Within mBJ, K$_3$LiGe$_4$ (Pnma, #62) is found to have an electron effective mass m* of 0.99 m0. SnSi$_7$ (Pm, #6) was studied in DFT (PBE), where its minimum first-shell distance around Si equals 2.325 Å and its first-shell Si bond distance (max.) equals 2.593 Å. CsGaOSe (Pmm2, #25) (under an applied pressure of 4 GPa) was studied in DFT (PBEsol), where its a-axis lattice constant equals 3.314 Å, its unit-cell parameter b equals 3.831 Å, its c-axis lattice parameter equals 7.228 Å, its calculated density equals 5.386 g/cm3, its avg. NN distance r$_{NN}$ equals 2.243 Å and its minimum first-shell distance around O equals 1.922 Å. LaY$_4$N$_5$ (R$\bar{3}$m, #166) was studied in PET-MAD-S 1.6 (machine-learned potential), where its formation energy from the elements equals -1.91 eV atom⁻¹. MnFe$_2$Pd$_4$Ni$_5$ (Pmm2, #25) (-2% (001) biaxial strain) was studied in DFT-LDA, where its net magnetization equals 1.15 μ_B/atom. Within MACE-MPA-0 (machine-learned potential), Mg$_2$SnGeO$_6$ (R3, #146) is found to have a cell volume per atom of 10.9 Å3/atom. Within DFT (PBE), Ge$_7$Sn (P3m1, #156) (-1.5% (0001) biaxial strain) is found to have a cell volume per atom of 24.8 Å3/atom. GdPt$_3$Ge (P4/nmm, #129) was studied in PBE+U, where its formation energy from the elements equals -0.86 eV atom⁻¹. BaSrZr$_2$O$_6$ (Pmm2, #25) (-0.75% (001) biaxial strain) was studied in HSEsol, where its calculated bandgap equals 4.76 eV. cubic silicon nitride was studied in HSE06@PBE, where its calculated bandgap equals 4.67 eV. In experiments on Si3N4 (Fd-3m), the band gap is 4.8 eV (cubic spinel, powder, soft X-ray absorption and emission spectroscopy). Within DFT (PBEsol), HfTi3Ge4Si4 (C2) is found to have a cell volume per atom of 15.1 Å3/atom. Within HSE06 hybrid DFT, GaAlAs$_2$ (R3m, #160) (-2.4% (0001) biaxial strain) is found to have a calculated bandgap of 1.80 eV. Within MACE-MPA-0 (machine-learned potential), In$_4$P$_3$As (Amm2, #38) (+1% [001] uniaxial strain) is found to have a cell volume per atom of 27.4 Å3/atom. beryllium selenide (P6$_3$/mmc, #194) was studied in TASK, where its calculated E$_g$^dir equals 3.902 eV. Measurements on BeSe (zincblende, F-43m) find a smallest direct gap of 5.5 eV (direct gap at zone centre). Hf2CoNi2Si4 (Imm2) was studied in DFT (PBE), where its first-shell Ni bond distance (max.) equals 2.788 Å. Ta$_2$Nb$_2$CN$_3$ (P$\bar{6}$m2, #187) was studied in PW91 (remark: doubtful), where its DOS near E$_F$ (about ±0.2 eV) equals 0.388 states/eV per atom.